Computed values

zinc tantalate in P4_2/mnm; optB88-vdW; calculated largest gap near E_F: 2.751 eV; calculated energy gap between occupied and unoccupied states: 2.751 eV; vs experiment: ZnTa2O6 (Pbcn): band gap = 4.36 eV
Lu4B3C4 in P2/m; r²SCAN-L; electronic density of states near the Fermi level (within about 0.4 eV): 0.209 states/eV per atom
Mo5S6Se4 in Cm, neutral S interstitial, vs. pure elements, 30 atoms/cell; rVV10; E_form: 3.1 eV
YTlGeBr6, (11-20)-oriented film, ca. 14 Å thick, in the ordered crystal's own setting, outermost Br sites occupied by I; HSE06; calculated E_g^dir: 3.863 eV
PdAu2Sn2 in C2/c, (001) surface, 9.8 Å film; HSE06 (remark: doubtful); electronic density of states near the Fermi level (within about 0.2 eV): 0.389 states/eV per atom
Y2Ni4CuAs3 in P-4m2, neutral Ni vacancy defect (site 1 of 3), supercell of 30 atoms; HSE06; electronic density of states near the Fermi level (within about 0.4 eV): 0.333 states/eV per atom
LaZnAs2, (100)-oriented film, ca. 8 Å thick, in the ordered crystal's own setting, outermost Zn sites occupied by Ag; r2SCAN; electronic density of states near the Fermi level (within about 0.2 eV): 0.504 states/eV per atom
NbSi4C5 in I-4m2, neutral C vacancy (site 2 of 3), 50-atom cell; HSE06 (remark: doubtful: the cells may differ in a second way, such as a distortion that only some of them made, so their differences needn't come from the stated change); electronic density of states near the Fermi level (within about 0.4 eV): 0.204 states/eV per atom
Nb4Pt(100) surface in C2/m, film thickness 13.2 Å; TASK; electron work function: 3.0 eV
Zr3Ti5PN7 in P1, near configuration; HSE06; electronic density of states near the Fermi level (within about 0.4 eV): 0.347 states/eV per atom
ScHfCoZn in P4mm, Zr on the Hf site, 25% Zr doping; PBEsol (remark: doubtful); total spin magnetic moment of the cell: 1.224 μ_B; maximum site-projected spin moment: 0.396 μ_B
TiPd2Au4(100) surface in C2/m, film thickness 9.0 Å; HSE06; electron work function: 4.8 eV
ZnSnO3 in Pnc2, neutral O vacancy (site 4 of 4), 40-atom cell; GW (G₀W₀@PBEsol); calculated largest gap near E_F: 2.249 eV; calculated energy gap between occupied and unoccupied states: 2.249 eV; vs experiment: undoped ZnSnO3 (R-3): band gap = 3.7 eV (powder, optical absorption)
Pd3Au3Cu2(100) surface in Immm, film thickness 5.9 Å; HSE06; electronic density of states near the Fermi level (within about 0.2 eV): 0.246 states/eV per atom
Sr3Pd in Cmcm, neutral O interstitial, 24-atom cell; PBEsol; electronic density of states near the Fermi level (within about 0.4 eV): 0.611 states/eV per atom
LuLaO2 in R-3m, neutral La vacancy defect, vs. pure elements, 28 atoms/cell; LDA (remark: doubtful: it includes the strain energy of another functional's geometry); E_form: 1.8 eV
BaIrIn2(11-20) surface in R3m, film thickness 9.3 Å; HSEsol; calculated E_g: 0.0 eV
Li2NbVSe4 in P-6m2; PBEsol; K_0: 72 GPa
Sc3RuPt2 in P4/mmm, neutral Pt vacancy defect, supercell of 24 atoms; r2SCAN; electronic density of states near the Fermi level (within about 0.4 eV): 0.472 states/eV per atom
GaSnBi, (110)-oriented film, t ≈ 12 Å, outermost Ga atoms replaced with In; HSE06 (remark: doubtful); electron work function: 3.9 eV
Rb2AgRhCl6 in Fm-3m; PBEsol; lowest zone-center optical phonon frequency (negative if imaginary): -28.55 cm-1
Hf2ZrTiSe8 in C2/m; HSE12s; calculated E_g: 0.7 eV
InAu2SbBi2 in R3m, (11-20) surface, 9.4 Å film; mBEEF (remark: doubtful: it includes the strain energy of another functional's geometry); γ_surf: 0.4 J m-2
Sr4PbSe5 in I4/m; HSE06; calculated E_g^dir: 2.768 eV